DFT results

When unstrained InN (P63mc) is measured, a = 3.533, c = 5.693 Å (300 K) and the density is 6.88 g/cm³. At the r²SCAN level, indium nitride (InN) (+1.5% strain applied along the [1$\bar{1}$00] axis) shows a unit cell dimension a of 3.586 Å, a c lattice constant of 5.706 Å, a mass per unit volume of 6.802 g/cm³, a mean NN distance of 2.167 Å, a minimum distance from N to its nearest neighbors of 2.167 Å and a maximum first-shell N–neighbour separation r$_{max}$ of 2.176 Å.
In experiments on SbSI (Pnma), a = 8.533, b = 4.104, c = 10.142 Å (powder, 300 K, synchrotron XRD, on the paper's own axes) and the density is 5.33 g/cm³ (308 K, X-ray). According to PBE+D3(BJ), SbSI in Pnma (started as Pnma) has a unit cell dimension a of 8.434 Å, a cell parameter along the b axis of 4.056 Å, a c lattice constant of 10.10 Å, a mass per unit volume of 5.394 g/cm³, a mean NN distance of 2.711 Å and a d$_{min}$(Sb–any atom) of 2.507 Å.
Measurements on KY2CuS4 (Cmcm) find a = 3.947, b = 13.345, c = 13.668 Å (153 K, X-ray diffraction, on the paper's own axes). At the GGA-PBEsol level, orthorhombic KY$_2$CuS$_4$ in Cmcm, no. 63 (-1% isotropic strain within the (001) plane) shows a unit cell dimension a of 3.861 Å, a cell parameter along the b axis of 13.19 Å, a c lattice constant of 13.60 Å, a mass per unit volume of 3.919 g/cm³, a mean NN distance of 2.545 Å and a minimum distance from K to its nearest neighbors of 3.033 Å.
At the GGA-PBE level, rhombohedral ZnGePAs in R3m, no. 160 (-1% isotropic strain within the (0001) plane) shows a unit cell dimension a of 3.951 Å, a c lattice constant of 19.47 Å, a mass per unit volume of 4.618 g/cm³, a mean NN distance of 2.400 Å, a minimum distance from As to its nearest neighbors of 2.386 Å and a maximum first-shell As–neighbour separation r$_{max}$ of 2.411 Å.
As measured, CrSb (P63/mmc) has a = 4.118, c = 5.471 Å (NiAs type) and a density of 7.11 g/cm³. At the GGA-PBE level, NiAs-type chromium antimonide in P6$_3$/mmc, no. 194 shows a unit cell dimension a of 4.016 Å, a c lattice constant of 5.860 Å, a mass per unit volume of 7.051 g/cm³ and a mean NN distance of 2.743 Å.
According to GGA-PBEsol, TiRhPdSn in F-43m (at 15 GPa) has a unit cell dimension a of 6.189 Å, a mass per unit volume of 10.53 g/cm³, a mean NN distance of 2.680 Å and a ⟨d$_{NN}$⟩ (Ti site, 8-fold coordination) of 2.680 Å.
In the lab, CaTi2O4 (Cmcm) shows a = 3.136, b = 9.727, c = 9.976 Å (diffraction, on the paper's own axes). At the GGA-PBE level, orthorhombic CaTi$_2$O$_4$ in Cmcm, no. 63 shows a unit cell dimension a of 3.073 Å, a cell parameter along the b axis of 9.811 Å, a c lattice constant of 10.13 Å, a mass per unit volume of 4.345 g/cm³, a mean NN distance of 2.060 Å and a minimum distance from Ti to its nearest neighbors of 1.975 Å.
At the GGA-PBEsol level, orthorhombic SrNiOTe in Cmcm, no. 63 (pressure: 2 GPa) shows a unit cell dimension a of 4.383 Å, a cell parameter along the b axis of 18.80 Å, a c lattice constant of 3.846 Å, a mass per unit volume of 6.076 g/cm³, a mean NN distance of 2.209 Å and a minimum distance from Sr to its nearest neighbors of 2.539 Å.
At the r²SCAN level, orthorhombic Pb$_2$ZrHfO$_6$ in Pmm2, no. 25 (+2% isotropic strain within the (001) plane) shows a unit cell dimension a of 4.207 Å, a cell parameter along the b axis of 8.418 Å, a c lattice constant of 4.159 Å, a mass per unit volume of 8.796 g/cm³, a mean NN distance of 2.151 Å and a minimum distance from Zr to its nearest neighbors of 1.983 Å.
At the GGA-PBEsol level, monoclinic ordered Hf$_{0.125}$Ti$_{0.875}$Si in Pm, no. 6 (-1.5% isotropic strain within the (001) plane) shows a unit cell dimension a of 4.931 Å, a cell parameter along the b axis of 7.173 Å, a c lattice constant of 6.612 Å, a mass per unit volume of 5.242 g/cm³, a mean NN distance of 2.455 Å and a minimum distance from Ti to its nearest neighbors of 2.516 Å.
At the GGA-PBE level, monoclinic InGaSTe in Pm, no. 6 (+1.6% isotropic strain within the (001) plane) shows a unit cell dimension a of 6.208 Å, a cell parameter along the b axis of 4.159 Å, a c lattice constant of 9.793 Å, a mass per unit volume of 4.523 g/cm³, a mean NN distance of 2.557 Å and a minimum distance from Ga to its nearest neighbors of 2.388 Å.
As measured, TiN (Fm-3m) has a = 4.242 Å (rock-salt, relaxed) and a density of 5.43 g/cm³ (face-centred cubic). At the GGA-PBEsol level, titanium nitride (TiN) shows a unit cell dimension a of 4.206 Å, a mass per unit volume of 5.522 g/cm³, a mean NN distance of 2.103 Å and a d$_{min}$(Ti–any atom) of 2.103 Å.
According to GGA-PBEsol, VW2CN2 in Cm (+1.5% biaxial strain in the (010) plane) has a unit cell dimension a of 7.505 Å, a cell parameter along the b axis of 2.820 Å, a c lattice constant of 5.706 Å, a mass per unit volume of 12.91 g/cm³, a mean NN distance of 2.138 Å and a minimum distance from C to its nearest neighbors of 2.158 Å.
According to GGA-PBE, HfWN2 in P-6 (-2.25% biaxial strain in the (0001) plane) has a unit cell dimension a of 5.135 Å, a c lattice constant of 5.926 Å, a mass per unit volume of 14.37 g/cm³, a mean NN distance of 2.076 Å, a minimum distance from N to its nearest neighbors of 1.989 Å and a maximum first-shell N–neighbour separation r$_{max}$ of 2.201 Å.
According to GGA-PBE, Na2HCl in R-3m (+1% biaxial strain in the (10-10) plane) has a unit cell dimension a of 3.763 Å, a c lattice constant of 18.69 Å, a mass per unit volume of 1.776 g/cm³, a mean NN distance of 2.604 Å, a minimum distance from Na to its nearest neighbors of 2.546 Å and a maximum first-shell Na–neighbour separation r$_{max}$ of 2.787 Å.
According to GGA-PBE, NaSbSTe in Pmm2 (at 2 GPa) has a unit cell dimension a of 4.239 Å, a cell parameter along the b axis of 5.677 Å, a c lattice constant of 12.81 Å, a mass per unit volume of 4.918 g/cm³, a mean NN distance of 2.795 Å and a minimum distance from Na to its nearest neighbors of 2.740 Å.
According to LDA, Fe4Co3Pd in Im-3m (+1.5% uniaxial strain along [111]) has a unit cell dimension a of 5.659 Å, a mass per unit volume of 9.288 g/cm³, a mean NN distance of 2.440 Å, a minimum distance from Fe to its nearest neighbors of 2.440 Å, a maximum first-shell Fe–neighbour separation r$_{max}$ of 2.481 Å and an average strain perpendicular to the loading direction of -0.381 %.
At the PBE+U level, Ba2Sm2Fe4O11 in Cmmm shows a unit cell dimension a of 8.018 Å, a cell parameter along the b axis of 15.65 Å and a c lattice constant of 3.930 Å.
According to GGA-PBE, monoclinic Mg$_2$CdZnTe$_4$ in Pm, no. 6 (Pm-ordered, unlike-pair fraction 62%) has a unit cell dimension a of 7.475 Å, a cell parameter along the b axis of 4.553 Å, a c lattice constant of 7.909 Å, a mass per unit volume of 4.545 g/cm³ and a mean NN distance of 2.757 Å.
According to GGA-PBEsol, monoclinic In$_2$GaAl$_3$N$_6$ in Cm, no. 8 (-1.6% strain applied along the [010] axis) has a unit cell dimension a of 11.96 Å, a cell parameter along the b axis of 3.197 Å, a c lattice constant of 7.835 Å, a mass per unit volume of 5.323 g/cm³, a mean NN distance of 1.936 Å and a minimum distance from In to its nearest neighbors of 2.083 Å.
In experiments on unstrained Ag2HgI4 (I-4), a = 6.29, c = 12.55 Å (powder) and the density is 6.02 g/cm³. According to GGA-PBEsol, beta-silver tetraiodomercurate (+1.2% isotropic strain within the (001) plane) has a unit cell dimension a of 6.382 Å, a c lattice constant of 12.43 Å, a mass per unit volume of 6.061 g/cm³, a mean NN distance of 2.798 Å, a minimum distance from Ag to its nearest neighbors of 2.794 Å and a maximum first-shell Ag–neighbour separation r$_{max}$ of 2.795 Å.
At the GGA-PBEsol level, orthorhombic ordered Sn$_{0.125}$Ge$_{0.875}$ in Amm2, no. 38 (-2% strain applied along the [100] axis) shows a unit cell dimension a of 4.017 Å, a cell parameter along the b axis of 8.220 Å, a c lattice constant of 11.70 Å, a mass per unit volume of 5.393 g/cm³, a mean NN distance of 2.477 Å and a minimum distance from Sn to its nearest neighbors of 2.569 Å.
At the GGA-PBE level, monoclinic TaMoN$_2$ in C2/m, no. 12 (-1.6% strain applied along the [010] axis) shows a unit cell dimension a of 12.63 Å, a cell parameter along the b axis of 2.863 Å, a c lattice constant of 7.684 Å, a mass per unit volume of 12.12 g/cm³, a mean NN distance of 2.190 Å and a minimum distance from Ta to its nearest neighbors of 2.180 Å.
At the PBE+U level, orthorhombic EuAuIn$_4$Ga in Pnma, no. 62 shows a unit cell dimension a of 18.77 Å, a cell parameter along the b axis of 4.943 Å and a c lattice constant of 7.633 Å.